SevenNet-0 (machine-learned potential) predicts that NbSnO4 in Cmmm (at 3 GPa) has an atomic volume of 12.3 Å³ per atom.

PBE+D3(BJ) gives GeSiO4 in Ima2 (at 1.5 GPa) a computed minimum direct band gap of 3.953 eV.

DFT-PBEsol gives a sheet of CdGeSe2 an E_f of -0.13 eV atom⁻¹.

rev-vdW-DF2 predicts that CoPdGeSi in Pm has a computed bandgap energy of 0.00 eV.

DFT-PBEsol predicts that 2H-MnBaO3 in P6_3/mmc (treated as non-magnetic) has a lattice parameter along the a axis of 5.635 Å, a c lattice constant of 4.722 Å, a crystal density of 6.144 g cm⁻³ and an average distance from each atom to its closest neighbor of 2.064 Å. When MnBaO3 (P63/mmc) is measured, a = 5.7, c = 4.816 Å (295 K, powder X-ray diffraction). When MnBaO3 (β, hexagonal, P63/mmc) is measured, the density is 6.07 g/cm³ (pycnometry).

PBE+D3(BJ) gives monoclinic GaCuBr4 in C2/m (-0.5% [010] uniaxial strain) an atomic volume of 24.6 Å³ per atom.

optB88-vdW gives 24R-SiC an electron effective mass m* of 0.47 m_e. In the lab, SiC (phase not stated) shows an electron mass of 0.6 m_e.

DFT-PBE predicts that rhombohedral SnHgCO in R3m (+1.8% shear, axes [1-100] and [0001]) (remark: without LO-TO splitting) has a top zone-centre optical mode of 568 cm⁻¹.